First-principles data

1. ordered In0.75Ga0.25N (space group P-43m, cubic): GFN1-xTB (tight binding) V/N 16.1 Å3/atom
2. TiMo2Ga9 (space group Fmmm, orthorhombic), same cell size and shape as TiMo2Al9: HSEsol calculated bandgap energy 0.00 eV
3. CaNi4GeP2 (space group P4/mmm, tetragonal): DFT-PBEsol room-temperature resistivity 18.9 μΩ cm
4. gallium(II) telluride (space group R-3m, rhombohedral), -1.5% uniaxial deformation along [11-20]: r2SCAN+D3(BJ) (remark: without LO-TO splitting) highest-frequency Γ mode without LO–TO splitting 292 cm⁻¹; vs measured: unstrained GaTe (monoclinic layered, C2/m): highest zone-centre phonon = 280 cm⁻¹ (300 K, Raman spectroscopy)
5. In2GaTe2Se (space group P-3m1, trigonal): DFT-HSE06 bulk modulus B0 49 GPa
6. potassium diiodoaurate (space group P6_3/mmc, hexagonal): optB86b-vdW calculated minimum direct band gap 2.815 eV
7. NiAs-type SnCu, (0001) biaxial strain, ε = +2%: rev-vdW-DF2 electronic density of states near the Fermi level (within about 0.2 eV) 0.339 states/eV per atom, mean Fermi velocity ⟨vF⟩ 11.71 10⁵ m/s, direction-averaged in-plane stress σip (positive for tension) 2.849 GPa
8. Ti2WB6 (space group R-3m, rhombohedral): PET-OMat-S (machine-learned potential) lowest ω_opt(Γ) (< 0 if imaginary) 175.5 cm⁻¹
9. BaAgCuAs2 (space group I-4m2, tetragonal), same cell size and shape as BaMgCuAs2: DFT-HSE06 (remark: doubtful: it relaxed to a cell whose proportions differ from the given one's by over 8%) calculated bandgap energy 0.00 eV
10. Ga2AlPSb2 (space group P3m1): SCAN (remark: doubtful: it includes the strain energy of another functional's geometry) formation energy per atom -0.19 eV per atom
11. Cd6MgTe7 (space group R3m, rhombohedral): DFT-r2SCAN crystallographic density Dx 5.387 g/cc, average nearest-neighbor distance 2.830 angstrom, unit-cell parameter a 4.630 angstrom, lattice constant c 79.29 angstrom, avg. NN distance at the Mg site (4 neighbors) 2.809 angstrom
12. ordered YAgSe1.5S0.5 (space group Cm, monoclinic): PET-OMAD-S (machine-learned potential) V/N 24.2 Å3/atom
13. potassium fluoroselenite (space group P2_1/m, monoclinic), -0.8% uniaxial deformation along [100]: MACE-MPA-0 (machine-learned potential) (remark: without LO-TO splitting) highest-frequency Γ mode without LO–TO splitting 844 cm⁻¹
14. CdNi2AuN (space group P4/mmm, tetragonal): PET-OMat-S (machine-learned potential) Hill shear modulus 29.12 GPa, Hill-averaged Young's modulus 81.69 GPa, second-order elastic constant C11 229.3 GPa, second-order elastic constant C12 171.6 GPa, second-order elastic constant C13 91.89 GPa, second-order elastic constant C33 156.1 GPa
15. TiIr2 (space group Cmmm): DFT-PBEsol bulk modulus B0 293 GPa
16. Li2Mg2TlGaO6 (space group C2, monoclinic), (001) biaxial strain, ε = +1.5%: MACE-MPA-0 (machine-learned potential) E_strained − E_unstrained 3.454 meV/atom, direction-averaged in-plane stress σip (positive for tension) 3.482 GPa